[GLLB-SC] AlGaI6Sn in R3, +1% uniaxial strain along [1-100], other dimensions held: theoretical Eg (direct) = 3.379 eV
[ωB97X] Ga2HgS2Se2 in C2: theoretical Eg (direct) = 6.414 eV
[GFN1-xTB (tight binding)] B2NP in P-4m2, -2% uniaxial strain along [001]: theoretical Eg (direct) = 3.313 eV
[DFT (PBEsol)] LiHfIrGe in F-43m, on the lattice of LiHfIrSn: theoretical Eg (direct) = 0.775 eV
[evGW0@PBEsol] Cd8SeTe7 in P-4m2: theoretical Eg (direct) = 1.147 eV
[HSE03] MgCd2ZnTe4 in R3m: theoretical Eg (direct) = 1.563 eV
[r2SCAN meta-GGA] S2TlY in R3m, on the lattice of CsYS2: theoretical Eg (direct) = 2.944 eV
[HSE03] AsClSe in P3m1: theoretical Eg (direct) = 1.736 eV
[DFT (PBEsol)] Al4ZrTiO10 in Amm2: theoretical Eg (direct) = 3.350 eV
[HSE06 hybrid DFT] AsHgI3Zn2 in Pm: theoretical Eg (direct) = 1.593 eV
[PBEsol+D3(BJ)] zinc silicate (Zn2SiO4) in I-42m: theoretical Eg (direct) = 3.173 eV; vs measured: Zn2SiO4 (willemite, R-3): band gap = 5.4 eV
[HISS] AlF6Y in Fm-3m, -3% biaxial strain in the (001) plane: theoretical Eg (direct) = 10.82 eV, strain energy = 26.79 meV per atom, average of the two in-plane principal stresses (tension taken as positive) = -9.852 GPa
[vdW-DF-C09] Ag2BaGeSSe3 in P1, +1% uniaxial strain along [100]: theoretical Eg (direct) = 0.780 eV
[PBE0] Ga2InN4Sc in Cm, on the lattice of ScInAl2N4: theoretical Eg (direct) = 3.871 eV
[HSE06 hybrid DFT] scandium vanadate (ScVO4) in Cmcm: theoretical Eg (direct) = 4.717 eV, Hill-averaged shear modulus GH = 51.77 GPa, modulus of elasticity (Hill average) = 131.1 GPa, Poisson's ratio (Hill) = 0.266, longitudinal acoustic velocity (polycrystalline average) = 6.925 km/s, transverse sound velocity vt of the polycrystalline aggregate = 3.909 km/s; vs measured: ScVO4 (I41/amd): optical gap = 3.49 eV (77 K, lowest band of the luminescence excitation spectrum)
[B3PW91] Cs2AgYCl6 in Fm-3m: theoretical Eg (direct) = 6.096 eV